Within r²SCAN, NaBa₃PdO₆ in R-3c, No. 167 is found to have a volume of 15.9 Å³ per atom. Within r²SCAN+rVV10, Sr3MnAs3 in Pnma is found to have a volume of 27.9 Å³ per atom. Within r²SCAN, MnCoPdGa in F-43m is found to have a volume of 13.3 Å³ per atom. Within r²SCAN+U, Li₂WSi₂O₇ in P-1, No. 2 is found to have a volume of 11.0 Å³ per atom. Within r²SCAN, BaY2MgO5 in Immm is found to have a volume of 13.8 Å³ per atom. Ti₂Ta₃W in P-1, No. 2 was studied in r²SCAN, where its volume equals 17.3 Å³ per atom. LiPd in P-6m2, No. 187 was studied in r²SCAN, where its volume equals 13.7 Å³ per atom. As measured, it has a volume of 13.70 Å³/atom (diffraction). Mg₂Au₃Al₅ in Cmc2₁, No. 36 was studied in r²SCAN, where its volume equals 17.9 Å³ per atom. Rb₃Co(NO₃)Cl₄ in Pnma, No. 62 was studied in r²SCAN+U, where its volume equals 24.7 Å³ per atom. When it is measured, the volume is 24.33 Å³/atom (173 K, diffraction). Within r²SCAN, CoNi4Ir2 in C2/m is found to have a volume of 11.8 Å³ per atom. Within r²SCAN+rVV10, Cr₂TiO₈ in C2/c, No. 15 is found to have a volume of 13.7 Å³ per atom. Sr₂CaPd₇Pt₂ in R-3m, No. 166 was studied in r²SCAN, where its volume equals 19.1 Å³ per atom.